Compound; Symmetry; Case; experiment; Theory; Result
PtRuTe4; P21/c; (010) surface, sites: 2; -; RPA, on RPBE's structures; ΔE_ads of CO at the RPA level -1.53 eV
SrNiGa2Ge; I4mm; (100) surface, no spin; -; DFT-r2SCAN; WF 3.70 eV
CaTe; P63/mmc; -; -; DFT-r2SCAN; "elastic shear modulus 8 GPa; Young's modulus 23 GPa"
LaI2F; I4/m; (110) surface; -; r²SCAN+rVV10; E_vac − E_VBM 6.44 eV
SrWO₄ (strontium tungstate); Cmc2₁; -; SrWO4 (I41/a): formation enthalpy = -1639 kJ/mol (298 K, Barin's thermochemical tables); DFT-r2SCAN; E_form -2.79 eV atom⁻¹
LaVO₃ (lanthanum vanadite); Pnma; (010) face; -; DFT-r2SCAN; surface energy per unit area 1.42 J m-2
Zr₈C₅O₄ (105) surface; Immm; -; -; DFT-r2SCAN; surface energy per unit area 1.75 J m-2
KLiBa₂Th₄CO₃F₁₂; Cmmm; -; -; r²SCAN+rVV10; bulk modulus K 97 GPa
LiHf₂N₃; C2/m; -; -; DFT-HSE06; "theoretical direct gap E_g^dir 1.92 eV; theoretical band gap with SOC 1.50 eV"
TaCoNi₂; Pmmn; -; -; DFT-r2SCAN; "site magnetic moment (max.) 1.39 Bohr magnetons; magnetic polarization J 0.00 T; unsigned degree of spin polarisation at E_F 0.00 %; min(E_non-FM) − E_FM -84 meV per magnetic atom"
PdSeO₃ (palladium selenite); P2₁/m; -; PdSeO3 (P21/m): optical gap = 2.71 eV (nanostructure, 2 layers, UV-vis absorption); DFT-HSE06; theoretical band gap 2.84 eV
Ni3Se4; Fd-3m; -; density = 6.62 g/cm³ (trüstedite, calculated from X-ray cell); DFT-r2SCAN; "D_calc 6.64 g/cc; decomposition energy (negative if stable) -28 meV atom⁻¹; cohesion energy 3.81 eV atom⁻¹; density of states at the Fermi energy 0.51 per eV per atom"
Li₃RaBa₂Y₂BiO₉; C222₁; -; -; DFT-r2SCAN; mean atomic volume 15.2 Å^3/atom
W₇Sb₈Se₁₄; P3; -; -; r²SCAN+D4; net spin moment 0.00 μB/atom
Zn₂InTaO₆; R3; -; -; DFT-r2SCAN; "E_ST(h⁺) 0.51 eV; position of the hole polaron level relative to the valence band edge 1.64 eV"
VSb2I2; R-3m; -; -; r²SCAN+rVV10; bulk modulus K 23 GPa